CaAg2Ge2 (I4/mmm): calculated and measured properties

### Volume
| source | value | notes |
|---|---|---|
| HSE06 | 20.62 Å³/atom | calculated |
| PET-MAD-S 1.6 (machine-learned potential) | 20.39 Å³/atom | calculated |
| PBEsol | 19.84 Å³/atom | calculated |
| LAK | 21.7 Å³/atom | calculated |
| TM | 19.82 Å³/atom | calculated |
| WC | 20.22 Å³/atom | calculated |
| OFR2 | 19.82 Å³/atom | calculated |
| r²SCAN | 20.37 Å³/atom | calculated |
| SevenNet-l3i5 (machine-learned potential) | 20.99 Å³/atom | calculated |
| PET-OMAD-S (machine-learned potential) | 19.81 Å³/atom | calculated |
| lab | 20.49 Å³/atom | diffraction |

### Lattice constant c
| source | value | notes |
|---|---|---|
| r²SCAN | 10.93 Å | calculated |
| lab | 10.93 Å | diffraction |

### Lattice constant a
| source | value | notes |
|---|---|---|
| r²SCAN | 4.316 Å | calculated |
| lab | 4.33 Å | ThCr2Si2 type |